ZrTiO₄(100) surface in Pca2₁ / r2SCAN / surface energy: 1.22 J/m²
BaMgO2 in P3121 / diffusion Monte Carlo on cohesion (with LDA's fixed nodes) / cohesive energy by diffusion Monte Carlo: 5.02 eV per atom
cinnabar-type HgSe in P3221 / a photovoltaic cell's simulation (drift-diffusion, with HSE06's gap and AMSET on r2SCAN's bands) / cell efficiency under the laser at 638 nm: 30.4 % / fill factor under the laser at 638 nm: 74 % / short-circuit current per watt under the laser at 638 nm: 456 mA/W / open-circuit voltage under the laser at 638 nm: 0.90 V
orthorhombic MnFeP in Pnma / r2SCAN / largest atomic moment: 3.34 μB / magnetisation: 1.34 T / size of the spin polarisation at Fermi level: 15 % / lead of parallel spins over the best other order: 14 meV per magnetic atom [observed: ordered moment = 2.6 μB (for Mn)]
Cr2IrSe5 in P-1 / r2SCAN+rVV10 / largest atomic moment: 2.82 μB / magnetisation: 0.00 T / size of the spin polarisation at Fermi level: 0.00 % / lead of parallel spins over the best other order: -30 meV per magnetic atom
Ti₂AsF in Pc / r2SCAN+rVV10 (remark: the magnetic order is undecided) / largest atomic moment: 0.70 μB / magnetisation: 0.07 T / size of the spin polarisation at Fermi level: 1 % / lead of parallel spins over the best other order: 0.0 meV per magnetic atom
FeAlSb in P4/mbm / r2SCAN+rVV10 / net magnetic moment: 0.74 μB per atom
NbCo₃P₂ in Amm2 / PBEsol / computed band gap: 0.00 eV
Rb₃SeS₂ in Immm, start: HSE06 / GW (G0W0@HSE06) / computed band gap: 3.95 eV
In₂Sn₂S₅ in P2₁/m / r2SCAN+rVV10 / volume: 23.5 Å³ per atom
MnRhO2(SeO3) in P-1 / r2SCAN+U+rVV10 / largest atomic moment: 3.39 μB / magnetisation: 0.00 T / size of the spin polarisation at Fermi level: 0.00 % / lead of parallel spins over the best other order: -30 meV per magnetic atom
ZnAu₂GeS₄ in I4̄ / HSE06 / computed band gap: 1.65 eV
ZnAl₂B₂ON₄ in P2₁ / r2SCAN / density: 3.54 g/cm³ / energy above competing phases: 180 meV/atom / cohesive energy: 5.68 eV/atom
CuSc2TaN4 in P-3m1 / r2SCAN / volume: 12.3 Å³ per atom
AgSi₂Te₄ in P2/c, no spin / r2SCAN+rVV10 / density: 5.13 g/cm³ / cohesive energy: 3.33 eV/atom
3R-NbS₂ / HSE06 / computed least direct gap: 0.70 eV
As₂S₃ in P1̄ / the learned potential PET-MAD, at its own relaxed structure and not DFT's / volume in a learned potential, at its own relaxed structure: 26.63 Å³ per atom / formation energy in a learned potential, at its own relaxed structures: -0.159 eV per atom / energy above rivals in a learned potential, at its own relaxed structures: -16 meV per atom [observed: volume = 24.42 Å³/atom (diffraction); As2S3 (orpiment, P21/c): formation enthalpy = -91.6 kJ/mol (298.15 K)]
TiV₂C in P4/nmm / r2SCAN / density: 5.49 g/cm³ / energy above competing phases: 29 meV/atom / cohesive energy: 5.90 eV/atom / states at Fermi level: 0.67 per eV per atom
Th₂Mn₃Al(101̄4) surface in R3̄m / r2SCAN / work function: 3.86 eV
LiSi₂O₃N in Pc / r2SCAN / volume: 11.2 Å³ per atom
MnPoO₃ in R3̄ / r2SCAN+U / shear modulus: 32 GPa / Young's modulus: 82 GPa
zinc-blende LiI in F-43m / r2SCAN+rVV10 / density: 3.47 g/cm³ / energy above competing phases: -936 meV/atom / cohesive energy: 2.90 eV/atom [observed: LiI (Fm-3m): cohesive energy = 128 kcal/mol (six-coordinate structure); LiI (cubic, Fm-3m): density = 4.08 g/cm³]
FeB in I41/amd / r2SCAN / volume: 8.2 Å³ per atom [observed: FeB (Pnma): volume = 8.23 Å³/atom (300 K, diffraction)]
V₉GaSn₂(101̄1) surface in P3̄c1 / r2SCAN / surface energy: 2.01 J/m²
Li₁₆FeTi₆NbSi₈O₃₉(O₂) in Pm / r2SCAN / largest atomic moment: 3.78 μB / magnetisation: 0.00 T / lead of parallel spins over the best other order: -31 meV per magnetic atom
NbMoMn₄AlSn in P4/mmm / r2SCAN+rVV10 / density: 7.48 g/cm³ / energy above competing phases: 49 meV/atom / cohesive energy: 4.36 eV/atom / states at Fermi level: 0.41 per eV per atom
LaIrSi in P4/nmm / r2SCAN+rVV10 / volume: 21.5 Å³ per atom [observed: LaIrSi (P213): volume = 21.47 Å³/atom (diffraction)]
Fe2Al3Si in Fd-3m / r2SCAN / volume: 12.9 Å³ per atom
BaMg₂Sb₂ in P3̄m1 / diffusion Monte Carlo on cohesion (with LDA's fixed nodes, against r2SCAN) / correction by diffusion Monte Carlo to the cohesive energy: -0.08 eV per atom
ScRh₃O₆ in R3 / r2SCAN / formation energy: -1.61 eV per atom
Li₈LuScTi₄Te₁₃ in P3m1 / r2SCAN / volume: 24.9 Å³ per atom
Zn4SbSe2I in I-42m / r2SCANh / formation energy: -0.58 eV per atom